When the lead cadmium tin telluride Pb2Cd2SnTe5 in R3m, #160 (-0.75% biaxial strain in the (0001) plane) is calculated with DFT (r2SCAN), the E(ε) − E(0) is 0.874 meV atom⁻¹ and the direction-averaged in-plane stress σ_ip (positive for tension) is -0.541 GPa.
When GdRu4Sn6 in I-42m is calculated with PBE+U, the formation energy per atom is -0.29 eV/atom.
We ran DFT (r2SCAN) on the niobium ruthenium iridium oxide NbRu2IrO8 in Imm2, #44 (at 5 GPa) and found that its average volume per atom is 10.7 Å3/atom.
When ordered Ga0.5Al0.5N in P3m1, #156 is calculated with SevenNet-l3i5 (machine-learned potential), the C44 is 91.44 GPa, the Poisson's ratio ν_H in the Hill approximation is 0.261, the Vickers hardness predicted by an empirical model is 15.60 GPa, the polycrystalline P-wave velocity is 8.297 km/s, the polycrystalline shear wave velocity is 4.720 km/s and the Debye temperature derived from elastic moduli is 698.9 K.
When the tantalum titanium vanadium germanide Ta2TiVGe4 in P2/m, #10 is calculated with PET-OMat-S (machine-learned potential), the G_VRH is 40.83 GPa and the VRH-averaged elastic modulus E is 111.8 GPa.
When the titanium bismuth iron oxide TiBiFe2O6 in R3, #146 (-2% biaxial strain in the (0001) plane) is calculated with DFT-PBEsol, the strain perpendicular to the (0001) plane is 2.614 %.
We ran DFT-PBEsol on the scandium aluminum gallium nitride Sc4AlGaN6 in C2/m, #12 (+2.4% biaxial strain in the (001) plane, other dimensions held) (remark: without LO-TO splitting) and found that its highest-frequency Γ mode without LO–TO splitting is 623 cm⁻¹.
We ran DFT-PBE on AlBN2 in P3m1, #156 (-1% biaxial strain in the (0001) plane) and found that its CBM effective mass is 0.50 mₑ.
When the molybdenum niobium nitride MoNbN2 in P-6m2, #187 is calculated with PET-MAD-S 1.6 (machine-learned potential), the formation energy per atom is -0.76 eV/atom.
We ran MACE-MPA-0 (machine-learned potential) on intermetallic Mn5Fe3 in I4/mmm, #139 and found that its K_0 is 154 GPa.
When ordered GeS0.2Se0.4Te0.4 in P1, #1 is calculated with WC (remark: doubtful: it includes the strain energy of another functional's geometry), the total energy with respect to the Cm configuration with 0% unlike-atom pairs is -0.347 meV atom⁻¹.
We ran DFT-PBE on Ba2LaTaO6 in P4/mmm and found that its ρ_calc is 6.739 g cm⁻³, its ⟨d_NN⟩ is 2.287 Å, its lattice parameter a is 4.389 Å, its cell length c is 8.834 Å and its mean bond length between the La site and its 6 nearest neighbours is 2.297 Å.
As measured, ScAs (Fm-3m) has a volume of 20.39 Å³/atom (diffraction). We ran DFT-PBEsol on B1 scandium arsenide and found that its average volume per atom is 19.8 Å3/atom.
When intermetallic CoNiIn2 in P4/mmm, #123 (-0.8% biaxial strain in the (001) plane) is calculated with MACE-MPA-0 (machine-learned potential), the E(ε) − E(0) is 0.710 meV atom⁻¹ and the direction-averaged in-plane stress σ_ip (positive for tension) is -0.917 GPa.
When Na5Sr2As3 in I4/mmm is calculated with DFT-PBE, the average volume per atom is 29.0 Å3/atom.
When Mg0.5Zn0.5O (alloy, P63mc) is measured, the band gap is 4.5 eV (film). We ran HSE06@PBE on ordered Mg0.5Zn0.5O in Pmn2_1, #31 (-1% uniaxial strain along [010]) and found that its calculated lowest direct band-gap energy E_dir is 3.547 eV.